First-principles data

Nb1 O10 Ta2 V1 (space group Pmm2, orthorhombic) by DFT (PBEsol) -> electron band mass 0.81 m₀
Heusler YCu2In (space group Fm-3m) by PBE+U -> mean density of states in a window of roughly ±0.2 eV centred on EF 0.357 states/eV per atom, mean magnitude of the group velocity on the Fermi surface 6.748 10⁵ m/s
Ca2 N3 V1 (space group C2/c, monoclinic) by DFT (PBEsol) -> lowest zone-centre optic mode frequency (negative when imaginary) 78.87 1/cm, mean electronic dielectric constant ε∞ 7.074, long-wavelength refractive index n∞ averaged over polarisation directions 2.660
Ge2BiSb3Te4Se4 (space group Cm) by DFT (PBEsol) -> average volume per atom 29.1 Å³ per atom
Sn3STe2 (space group P-3m1), on the lattice of Pb3STe2 by HSE06 hybrid DFT (remark: doubtful: the step to a band edge, which was taken from another method's bands, may not hold here) -> theoretical band gap 0.30 eV
N3 Ti1 V1 W1 (space group Imm2, orthorhombic) by DFT-LDA -> theoretical band gap 0.00 eV
In1 N4 Sc2 Y1 (space group I-4m2, tetragonal), +2% biaxial strain parallel to (001) by DFT-LDA -> average volume per atom 12.5 Å³ per atom
CuNbO3 (space group R-3c) by MACE-MPA-0 (machine-learned potential) -> average volume per atom 11.6 Å³ per atom; vs measured: CuNbO3 (C2/m): volume 13.54 Å³/atom (diffraction)
Cu1 In1 O1 (space group Aem2, orthorhombic), -0.5% uniaxial strain parallel to [100] by DFT (PBEsol) -> mean density of states in a window of roughly ±0.4 eV centred on EF 0.189 states/eV per atom, strain-induced change in total energy 0.063 meV/atom
Ba1 Mn1 Sb2 (space group I4/mmm, tetragonal), at 8 gigapascals by WC -> magnetic moment per atom 0.00 μB per atom
Co3 Ge2 Si1 Ta3 (space group P2_1/m, monoclinic) by DFT (PBE) -> lattice constant a 6.252 Å, unit-cell parameter b 3.715 Å, lattice parameter c 10.77 Å, conventional-cell β 90.30 degrees
RbOs2O6 (space group Fd-3m), -1.5% biaxial strain in the (001) plane by MACE-MPA-0 (machine-learned potential) -> average volume per atom 14.7 Å³ per atom; vs measured: unstrained RbOs2O6 (Fd-3m): volume 14.34 Å³/atom (2 K, diffraction)